Calculated properties

compound, space group, case, observed, functional, remark, result
MnCr2O4, "Fd-3m, #227", -, volume = 10.72 Å³/atom (diffraction), PBEsol, -, volume 10 Å³ per atom
WTiRu2O8, "P2/m, #10", -, -, PBE, -, density of states within about 0.4 eV of the Fermi level 0.543 states/eV per atom
InSe, -, "isolated sheet, uniaxial ε = +2% along the shortest lattice translation", -, HSE06, -, electron affinity 3.5 eV
WFe, "Cmmm, #65", -2.4% isotropic strain within the (001) plane, -, r2SCAN, -, density of states within about 0.4 eV of the Fermi level 0.639 states/eV per atom; largest spin moment on one atom 2.380 μB
ZnCuS2, "P4/nmm, #129", external pressure of 2 GPa, -, rev-vdW-DF2, -, volume 18 Å³ per atom
GeBi2Te4, -, isolated sheet, -, PBE, doubtful, ionization potential 4.6 eV
Ga2AlN3, Cm, +1.5% uniaxial strain along [100], -, PET-MAD-S 1.6 (machine-learned potential), -, volume 11 Å³ per atom
MgZn2O3, "P3m1, #156", "P3m1-type order, 17% pairs of dissimilar atoms", "MgZn2O3 (alloy, P63mc): band gap = 3.99 eV (film, optical transmission)", HSE06@PBE, -, computed smallest direct gap 2.888 eV